{"formula": "PtPdNi₂Ge₄", "sg": "Pm", "xc": "PET-OMat-S (machine-learned potential)", "mean atomic volume [Å³/atom]": 15.3}
{"formula": "AgSbSeTe", "sg": "P3m1", "case": "-1% biaxial strain in the (0001) plane", "xc": "PBE", "mean atomic volume [Å³/atom]": 26.6}
{"formula": "WMo2Al", "sg": "Ama2", "case": "-1.2% uniaxial strain along [001]", "xc": "EAM (force field)", "mean atomic volume [Å³/atom]": 16.4}
{"formula": "CdZn4S5", "sg": "R3m", "case": "+0.75% uniaxial strain along [0001]", "xc": "PET-MAD-S 1.6 (machine-learned potential)", "mean atomic volume [Å³/atom]": 20.7}
{"formula": "As3Se2S", "sg": "P-3m1", "case": "at 5 GPa", "xc": "PBE+D3(BJ)", "mean atomic volume [Å³/atom]": 18.7}
{"formula": "GaAlO₃", "sg": "Pm3̄m", "xc": "r²SCAN", "mean atomic volume [Å³/atom]": 9.5}
{"formula": "vanadium aluminium carbide MAX phase", "case": "+1.2% uniaxial strain along [11-20]", "xc": "SevenNet-l3i5 (machine-learned potential)", "mean atomic volume [Å³/atom]": 12.1}
{"formula": "wurtzite zinc monosulfide", "sg": "P6₃mc", "xc": "PBE+D3(BJ)", "mean atomic volume [Å³/atom]": 19.8, "experiment": "volume 19.81 Å³/atom (diffraction)"}
{"formula": "LaTaO₂Te₂", "sg": "R3̄m", "xc": "SevenNet-l3i5 (machine-learned potential)", "mean atomic volume [Å³/atom]": 20.8}
{"formula": "Al2PAs", "sg": "R3m", "xc": "GFN1-xTB (tight binding)", "mean atomic volume [Å³/atom]": 21.4}
{"formula": "WMo₂C₃", "sg": "P6̄m2", "xc": "r²SCAN", "mean atomic volume [Å³/atom]": 10.4}
{"formula": "PbSi₅C₆", "sg": "P3m1", "case": "-3.6% biaxial strain in the (0001) plane", "xc": "GFN1-xTB (tight binding)", "mean atomic volume [Å³/atom]": 11.5}